Computed values

## TaSe2S (space group Cmcm, No. 63)
r²SCAN+rVV10 results
remark: metallic, and in good metals electrons carry most of the heat
bulk over shear modulus: 1.82
longitudinal sound speed: 3.30 km/s
transverse sound speed: 1.86 km/s
mean sound speed: 2.07 km/s
Debye temperature: 224 K
minimum lattice thermal conductivity: 0.52 W/(m K)

## ZrNbGa6 (space group P4/mmm)
r²SCAN results
remark: metallic, and in good metals electrons carry most of the heat
bulk over shear modulus: 1.29
longitudinal sound speed: 5.70 km/s
transverse sound speed: 3.52 km/s
mean sound speed: 3.88 km/s
Debye temperature: 455 K
minimum lattice thermal conductivity: 1.1 W/(m K)

## magnesium hexafluorotitanate (space group Fm-3m, No. 225)
r²SCAN results
bulk over shear modulus: 1.93
longitudinal sound speed: 7.30 km/s
transverse sound speed: 4.04 km/s
mean sound speed: 4.50 km/s
Debye temperature: 553 K
minimum lattice thermal conductivity: 1.5 W/(m K)

## ZrTeS4 (space group P2/m, No. 10)
r²SCAN+rVV10 results
bulk over shear modulus: 1.51
longitudinal sound speed: 4.03 km/s
transverse sound speed: 2.39 km/s
mean sound speed: 2.64 km/s
Debye temperature: 273 K
minimum lattice thermal conductivity: 0.59 W/(m K)

## RbScCr2O8 (space group P-3m1)
r²SCAN results
bulk over shear modulus: 1.62
longitudinal sound speed: 4.58 km/s
transverse sound speed: 2.67 km/s
mean sound speed: 2.96 km/s
Debye temperature: 342 K
minimum lattice thermal conductivity: 0.83 W/(m K)

## C8H12CdN10O2 (space group Cc, No. 9)
r²SCAN+rVV10 results
bulk over shear modulus: 2.62
longitudinal sound speed: 3.72 km/s
transverse sound speed: 1.87 km/s
mean sound speed: 2.10 km/s
Debye temperature: 290 K
minimum lattice thermal conductivity: 0.89 W/(m K)

## Ba3Ta5O15 (space group P4/mbm)
r²SCAN results
remark: metallic, and in good metals electrons carry most of the heat
bulk over shear modulus: 1.74
longitudinal sound speed: 6.40 km/s
transverse sound speed: 3.65 km/s
mean sound speed: 4.06 km/s
Debye temperature: 503 K
minimum lattice thermal conductivity: 1.3 W/(m K)

## Ca4CoO6 (space group R-3c)
r²SCAN+U results
bulk over shear modulus: 1.79
longitudinal sound speed: 7.42 km/s
transverse sound speed: 4.20 km/s
mean sound speed: 4.67 km/s
Debye temperature: 606 K
minimum lattice thermal conductivity: 1.7 W/(m K)

## V2MnIr (space group F-43m, No. 216)
r²SCAN results
remark: metallic, and in good metals electrons carry most of the heat
bulk over shear modulus: 1.80
longitudinal sound speed: 5.66 km/s
transverse sound speed: 3.19 km/s
mean sound speed: 3.55 km/s
Debye temperature: 442 K
minimum lattice thermal conductivity: 1.2 W/(m K)

## Sr3LaV2O8 (space group Amm2)
r²SCAN+U results
bulk over shear modulus: 1.79
longitudinal sound speed: 6.69 km/s
transverse sound speed: 3.78 km/s
mean sound speed: 4.21 km/s
Debye temperature: 528 K
minimum lattice thermal conductivity: 1.4 W/(m K)

## La2Rh2Bi (space group P4/mbm, No. 127)
r²SCAN results
remark: metallic, and in good metals electrons carry most of the heat
bulk over shear modulus: 3.93
longitudinal sound speed: 3.51 km/s
transverse sound speed: 1.53 km/s
mean sound speed: 1.73 km/s
Debye temperature: 178 K
minimum lattice thermal conductivity: 0.44 W/(m K)

## MnPtO4 (space group P2_1/c, No. 14)
r²SCAN+U results
bulk over shear modulus: 1.96
longitudinal sound speed: 6.70 km/s
transverse sound speed: 3.69 km/s
mean sound speed: 4.12 km/s
Debye temperature: 569 K
minimum lattice thermal conductivity: 1.7 W/(m K)

## chalcopyrite BeSiN2 (space group I-42d)
r²SCAN results
bulk over shear modulus: 1.26
longitudinal sound speed: 12.3 km/s
transverse sound speed: 7.62 km/s
mean sound speed: 8.40 km/s
Debye temperature: 1234 K
minimum lattice thermal conductivity: 3.7 W/(m K)

## nickelblödite (Na2Ni(SO4)2·4H2O)
r²SCAN+U results
bulk over shear modulus: 1.75
longitudinal sound speed: 5.28 km/s
transverse sound speed: 3.01 km/s
mean sound speed: 3.34 km/s
Debye temperature: 467 K
minimum lattice thermal conductivity: 1.4 W/(m K)

## PdSe6Br2 (space group P-1, No. 2)
r²SCAN+rVV10 results
bulk over shear modulus: 2.06
longitudinal sound speed: 2.61 km/s
transverse sound speed: 1.42 km/s
mean sound speed: 1.58 km/s
Debye temperature: 157 K
minimum lattice thermal conductivity: 0.34 W/(m K)

## Sc8AsSe4S3 (space group R-3m, No. 166)
r²SCAN results
remark: metallic, and in good metals electrons carry most of the heat
bulk over shear modulus: 1.74
longitudinal sound speed: 6.02 km/s
transverse sound speed: 3.44 km/s
mean sound speed: 3.82 km/s
Debye temperature: 423 K
minimum lattice thermal conductivity: 0.99 W/(m K)

## Sc2HfRu3 (space group P-3m1, No. 164)
r²SCAN results
remark: metallic, and in good metals electrons carry most of the heat
bulk over shear modulus: 2.28
longitudinal sound speed: 5.32 km/s
transverse sound speed: 2.80 km/s
mean sound speed: 3.13 km/s
Debye temperature: 366 K
minimum lattice thermal conductivity: 0.94 W/(m K)

## ordered ZnSe0.875S0.125 (space group F-43m, No. 216)
r²SCAN results
bulk over shear modulus: 2.17
longitudinal sound speed: 4.57 km/s
transverse sound speed: 2.44 km/s
mean sound speed: 2.73 km/s
Debye temperature: 288 K
minimum lattice thermal conductivity: 0.66 W/(m K)

## Mg3Cu3Ga8 (space group Immm, No. 71)
r²SCAN results
remark: metallic, and in good metals electrons carry most of the heat
bulk over shear modulus: 2.14
longitudinal sound speed: 4.61 km/s
transverse sound speed: 2.47 km/s
mean sound speed: 2.76 km/s
Debye temperature: 324 K
minimum lattice thermal conductivity: 0.83 W/(m K)

## ScZr2Cu (space group P4mm, No. 99)
r²SCAN results
remark: metallic, and in good metals electrons carry most of the heat
bulk over shear modulus: 2.01
longitudinal sound speed: 5.00 km/s
transverse sound speed: 2.73 km/s
mean sound speed: 3.05 km/s
Debye temperature: 332 K
minimum lattice thermal conductivity: 0.78 W/(m K)

## Sr2PdGa3Al4 (space group P-4m2, No. 115)
r²SCAN results
remark: metallic, and in good metals electrons carry most of the heat
bulk over shear modulus: 2.05
longitudinal sound speed: 4.77 km/s
transverse sound speed: 2.59 km/s
mean sound speed: 2.89 km/s
Debye temperature: 313 K
minimum lattice thermal conductivity: 0.73 W/(m K)

## Sn(PO4)F (space group Pnma)
r²SCAN results
bulk over shear modulus: 1.56
longitudinal sound speed: 5.34 km/s
transverse sound speed: 3.14 km/s
mean sound speed: 3.48 km/s
Debye temperature: 443 K
minimum lattice thermal conductivity: 1.2 W/(m K)

## La3Rh9GeB2 (space group P-3m1, No. 164)
r²SCAN results
remark: metallic, and in good metals electrons carry most of the heat
bulk over shear modulus: 4.83
longitudinal sound speed: 4.62 km/s
transverse sound speed: 1.86 km/s
mean sound speed: 2.11 km/s
Debye temperature: 246 K
minimum lattice thermal conductivity: 0.71 W/(m K)

## Mg4Ni5Bi4 (space group R3m, No. 160)
r²SCAN results
remark: metallic, and in good metals electrons carry most of the heat
bulk over shear modulus: 2.20
longitudinal sound speed: 3.91 km/s
transverse sound speed: 2.08 km/s
mean sound speed: 2.33 km/s
Debye temperature: 262 K
minimum lattice thermal conductivity: 0.64 W/(m K)

## Tl3La2BiS6 (space group C2/m, No. 12)
r²SCAN+rVV10 results
bulk over shear modulus: 2.03
longitudinal sound speed: 3.50 km/s
transverse sound speed: 1.91 km/s
mean sound speed: 2.13 km/s
Debye temperature: 209 K
minimum lattice thermal conductivity: 0.44 W/(m K)

## LaScMnGe2 (space group I-4m2, No. 119)
r²SCAN results
remark: metallic, and in good metals electrons carry most of the heat
bulk over shear modulus: 1.38
longitudinal sound speed: 5.08 km/s
transverse sound speed: 3.08 km/s
mean sound speed: 3.41 km/s
Debye temperature: 363 K
minimum lattice thermal conductivity: 0.80 W/(m K)

## Mg3CuAu4 (space group P4/mmm, No. 123)
r²SCAN results
remark: metallic, and in good metals electrons carry most of the heat
bulk over shear modulus: 3.30
longitudinal sound speed: 3.56 km/s
transverse sound speed: 1.65 km/s
mean sound speed: 1.86 km/s
Debye temperature: 217 K
minimum lattice thermal conductivity: 0.59 W/(m K)

## AlN (space group Fm-3m)
r²SCAN results
bulk over shear modulus: 1.15
longitudinal sound speed: 12.0 km/s
transverse sound speed: 7.61 km/s
mean sound speed: 8.37 km/s
Debye temperature: 1235 K
minimum lattice thermal conductivity: 3.7 W/(m K)
expt.: AlN (P63mc): longitudinal speed of sound 10.72 km/s (ceramic, hot pressed, 1% porosity), transverse speed of sound 6280 m/s, or 6.28 km/s (ceramic), mean speed of sound 7.092 km/s (single crystal, average of measured single-crystal elastic constants); AlN (wurtzite, P63mc): Debye temperature 950 K (0 K, calorimetric)

## SrY4Ag5 (space group P4/mmm)
r²SCAN results
remark: metallic, and in good metals electrons carry most of the heat
bulk over shear modulus: 2.37
longitudinal sound speed: 3.80 km/s
transverse sound speed: 1.98 km/s
mean sound speed: 2.21 km/s
Debye temperature: 226 K
minimum lattice thermal conductivity: 0.51 W/(m K)

## Ba2SrCaO4 (space group P2/m)
r²SCAN results
bulk over shear modulus: 1.83
longitudinal sound speed: 5.30 km/s
transverse sound speed: 2.98 km/s
mean sound speed: 3.32 km/s
Debye temperature: 375 K
minimum lattice thermal conductivity: 0.90 W/(m K)

## HfGa2Al8 (space group Immm)
r²SCAN results
remark: metallic, and in good metals electrons carry most of the heat
bulk over shear modulus: 2.27
longitudinal sound speed: 5.51 km/s
transverse sound speed: 2.90 km/s
mean sound speed: 3.24 km/s
Debye temperature: 372 K
minimum lattice thermal conductivity: 0.94 W/(m K)

## Ag2CdSiSe2S2 (space group Fmm2, No. 42)
r²SCAN results
bulk over shear modulus: 3.74
longitudinal sound speed: 3.97 km/s
transverse sound speed: 1.76 km/s
mean sound speed: 1.99 km/s
Debye temperature: 206 K
minimum lattice thermal conductivity: 0.50 W/(m K)